Simulation summary

* cubic cesium cadmium chloride (space group Pm$\bar{3}$m, #221), external pressure of 0.5 GPa: PET-OMat-S (machine-learned potential) V/N 29.8 A^3/atom [experimental value: CsCdCl3 (Pm-3m) at ambient pressure: volume 28.12 Å³/atom (diffraction)]
* NiSi$_{3}$P$_{4}$ (space group I$\bar{4}$2m, #121), -1.5% (001) biaxial strain: DFT (PBEsol) V/N 17.0 A^3/atom [experimental value: unstrained NiSi3P4 (I-42m): volume 17.22 Å³/atom (diffraction)]
* ordered AlP$_{0.5}$Sb$_{0.5}$ (space group P$\bar{4}$m2, #115): PET-OMAD-S (machine-learned potential) V/N 24.4 A^3/atom
* delta′-niobium nitride (space group P6$_{3}$/mmc, #194): DFT (PBEsol) V/N 10.4 A^3/atom [experimental value: volume 10.55 Å³/atom (diffraction)]
* MgCd$_{2}$S$_{3}$ (space group P3m1, #156): PET-OMAD-S (machine-learned potential) V/N 24.0 A^3/atom
* cuprite cuprous oxide, -0.5% (001) biaxial strain: WC V/N 12.8 A^3/atom [experimental value: unstrained Cu2O (Pn-3m): volume 12.97 Å³/atom (diffraction)]
* hexagonal nickel antimonide: DFT-LDA V/N 16.3 A^3/atom [experimental value: volume 17.28 Å³/atom (diffraction)]
* LiC (space group Immm, #71), +0.8% (001) biaxial strain: WC V/N 11.7 A^3/atom [experimental value: unstrained LiC (Immm): volume 11.99 Å³/atom (diffraction)]
* AlGaSb2 (space group P-4m2): PET-OMAD-S (machine-learned potential) V/N 28.8 A^3/atom
* wurtzite zinc sulfide: r2SCAN meta-GGA V/N 19.6 A^3/atom [experimental value: volume 19.81 Å³/atom (diffraction)]
* LiBC (lithium borocarbide) (space group P6$_{3}$/mmc, #194), -0.5% uniaxial deformation along [1$\bar{1}$00]: DFT (PBEsol) V/N 7.5 A^3/atom
* B3 aluminum phosphide, -1.5% (001) biaxial strain: PET-OMAD-S (machine-learned potential) V/N 20.2 A^3/atom